DFT results

Crystal, Space group, Case, experimental value, Method, Remark, Atomic volume [A^3/atom]
Ag4AuBi2CuTe8, No. 119, -, -, PET-OMat-S (machine-learned potential), -, 28.8
Co5Pd, P-3m1, -, -, MACE-MPA-0 (machine-learned potential), -, 11.8
Al4AsNP2, No. 25, -, -, GFN1-xTB (tight binding), -, 18.9
C5H14ClN3, P21/c, at 4 GPa, "C5H14ClN3 (P21/c) at ambient pressure: volume = 8.91 Å³/atom (120 K, diffraction)", HSE06+D3, -, 7.2
MnCu3Zn4, P4/mmm, -, -, r²SCAN, doubtful: it relaxed to a cell whose proportions differ from the given one's by over 8%, 13.0
AsIn2O6P, No. 160, -, -, r²SCAN, -, 15.6
PdNiIn2, P3m1, -, -, rSCAN, -, 18.3
FeMn3Ni6Pd2, No. 25, -, -, GGA-PBEsol, -, 11.8
Sr5Ag, P4/mmm, -, -, LDA, -, 39.4
CoNi2Si4V2, No. 156, -, -, LDA, -, 12.9
Ru4CoAu4, I4/mmm, -, -, HISS, doubtful, 15.9
beta-NaFeO2-type magnesium silicon nitride, -, -, -, GGA-PBEsol, -, 10.7
CdKMg3P3, No. 25, -, -, mBEEF, -, 23.9
Fe4Ge3Si3, No. 21, -, -, r²SCAN, -, 12.5
P2Sc4Se3, No. 12, -, -, BEEF-vdW, -, 23.2
GaN3Sc2, No. 63, (100)-plane biaxial strain: -3%, -, PET-OMAD-S+D3(BJ) (machine-learned potential), -, 11.8